{"formula": "Ir-In-Sn compound Ir4In3Sn3", "sg": "P2/m", "xc": "PET-OMat-S (machine-learned potential)", "volume [Å³ per atom]": 20.1}
{"formula": "LiAgC2 (lithium silver carbide)", "sg": "P-6m2", "case": "(11-20)-oriented surface, 7.5-Å-thick slab", "xc": "DFT (r2SCAN)", "calculated band gap [eV]": 1.30}
{"formula": "Ba3FeNb2O9 (barium iron niobium oxide)", "sg": "P-3m1", "xc": "SevenNet-l3i5 (machine-learned potential)", "bulk modulus [GPa]": 127}
{"formula": "Ti-Cu-Al compound Ti2CuAl3", "sg": "P6_3/mmc", "case": "(10-10)-oriented surface, 8.9-Å-thick slab", "xc": "DFT (r2SCAN)", "magnetic moment [μB per atom]": 0.34}
{"formula": "Au-Cd-Ga compound Au7Cd2Ga2", "sg": "C2/m", "xc": "hybrid DFT (HSE06)", "volume [Å³ per atom]": 18.7}
{"formula": "2H-WTe2", "case": "Cr_W center, sublattice concentration 1/8", "xc": "hybrid DFT (HSE06)", "calculated widest gap near the Fermi level [eV]": 0.933, "calculated gap between filled and empty levels [eV]": 0.933, "experiment": "WTe2 (1T' monolayer, Pmn21): band gap = 0.06 eV (monolayer, film, ARPES)"}
{"formula": "HgBiAs", "case": "(11-20) film, about 8 Å thick, with Zn for the outermost Hg", "xc": "DFT (PBEsol)", "mean distance to the nearest neighbour [Å]": 2.660, "height between the outermost atoms [Å]": 6.600, "distance from a replaced site to the nearest atom of the rest of the film [Å]": 2.670}
{"formula": "Ta-Pt compound TaPt", "sg": "Cmcm", "xc": "EAM (force field)", "remark": "without LO-TO splitting", "highest zone-center phonon [cm⁻¹]": 142}